DFT results

When LaS in Fm-3m (fixed LaSe cell) is calculated with DFT-PBEsol, the elastic constant C44 is 24.62 GPa, the Poisson's ratio (Hill average) is 0.232, the longitudinal speed of sound in a polycrystal is 4.366 km/s, the transverse speed of sound in a polycrystal is 2.579 km/s and the elastic Debye temperature is 282.6 K. As measured, unstrained LaS (Fm-3m) has a Debye temperature of 276 K (calorimetric, low-temperature specific heat). When Cu2S in Pn-3m (+3% biaxial strain parallel to (001)) is calculated with DFT (r2SCAN), the density is 4.479 g/cm³, the mean distance to the nearest neighbour is 2.128 Å, the shortest distance from S to its first shell of neighbours is 2.128 Å, the longest distance from S to its first shell of neighbours is 2.128 Å and the strain normal to the (001) plane is -5.934 %. Measurements on unstrained Cu2S (chalcocite, orthorhombic) find a density of 5.6 g/cm³. When ordered Hf0.5Ti0.5O2 in Cm (+2% uniaxial strain parallel to [010]) is calculated with PET-OMat-S (machine-learned potential), the volume is 14 Å³/atom. When MgCu2TiO4 in P-6m2 is calculated with DFT-PBE, the calculated band gap is 0.0 eV. When Ni3Ag3Sn2 in Pm is calculated with DFT-PBEsol, the density of states within about 0.2 eV of the Fermi level is 0.726 states/eV per atom. We ran DFT-PBE on ordered Hf0.5Zr0.5O2 in Pban and found that its calculated band gap is 4.3 eV. We ran GW (G0W0 from PBE) on rutile SnO2 in P42/mnm and found that its calculated band gap is 2.4 eV. In experiments on it, the band gap is 3.6 eV (300 K, optical). We ran DFT (LDA) on a two-dimensional crystal of GeSb2Se2Te2 and found that its calculated smallest direct gap is 0.477 eV. When KLaSi4 in Pmmm (+3% biaxial strain parallel to (100)) is calculated with DFT-PBEsol, the density of states within about 0.2 eV of the Fermi level is 0.421 states/eV per atom. We ran PET-OMAD-S (machine-learned potential) on ordered Sn0.25Si0.25Ge0.5 in P3m1 (+2% biaxial strain parallel to (0001)) and found that its volume is 25 Å³/atom. We ran HSEsol on α-cristobalite SiO2 in P41212 (+3.6% biaxial strain in the (001) plane) and found that its calculated smallest direct gap is 7.200 eV. Measurements on unstrained SiO2 (P42/mnm) find an optical gap of 8.75 eV (single crystal, 290 K, optical absorption threshold). We ran SCAN on a two-dimensional crystal of ordered SnS0.5Se0.5 (+2.4% uniaxial strain along the shortest lattice vector, other dimensions fixed) and found that its energy relative to the unstrained cell is 3.551 meV/atom and its uniaxial stress, positive in tension is 1.009 N/m. When LiLaO2 in R-3m is calculated with DFT-PBEsol, the density is 5.268 g/cm³, the mean distance to the nearest neighbour is 2.417 Å, the lattice constant a is 3.608 Å, the lattice constant c is 14.91 Å and the mean distance from the Li site to its 6 nearest neighbours is 2.445 Å. When Co3NiSi8 in R-3m (-2% biaxial strain in the (10-10) plane) is calculated with PET-OMat-S (machine-learned potential), the energy relative to the unstrained cell is 8.807 meV/atom and the mean in-plane stress, positive in tension is -5.572 GPa. When ordered BaZr0.5Ti0.5O3 in P4mm is calculated with rigid-ion Morse (force field) (remark: doubtful), the volume is 14 Å³/atom. We ran DFT-PBE on GeSi2N4 in Cc (biaxially strained by -3% in the (001) plane, cell otherwise fixed) and found that its calculated band gap is 3.7 eV. We ran DFT (LDA) on Ag and found that its volume is 16 Å³/atom. When it is measured, the volume is 17.06 Å³/atom (diffraction). When K4ZnP2 in R-3m is calculated with DFT-PBE (remark: without LO-TO splitting), the highest zone-center phonon is 395 cm-1. As measured, it has a highest zone-centre phonon of 415 cm⁻¹ (powder, far-infrared absorption). When InScN2 in P3m1 is calculated with DFT (LDA), the static dielectric constant is 13. We ran PBE+U on Ba5Mn3O10 in I4/mmm and found that its lattice constant a is 5.527 Å and its lattice constant c is 18.97 Å. We ran hybrid DFT (HSE06) on LaGaO3 in Imma (+1.5% uniaxial strain parallel to [001]) and found that its calculated band gap is 4.8 eV. When unstrained LaGaO3 (Pnma) is measured, the band gap is 4.4 eV. When In6CS in P-6m2 is calculated with MACE-MPA-0 (machine-learned potential), the lowest optical phonon at the zone centre (negative if imaginary) is -159.3 cm⁻¹. We ran hybrid DFT (HSE06) on InScO3 in P63/mmc (fixed InGaO3 cell) and found that its calculated smallest direct gap is 4.681 eV. We ran EAM (force field) on CuTa in Pm-3m and found that its volume is 15 Å³/atom.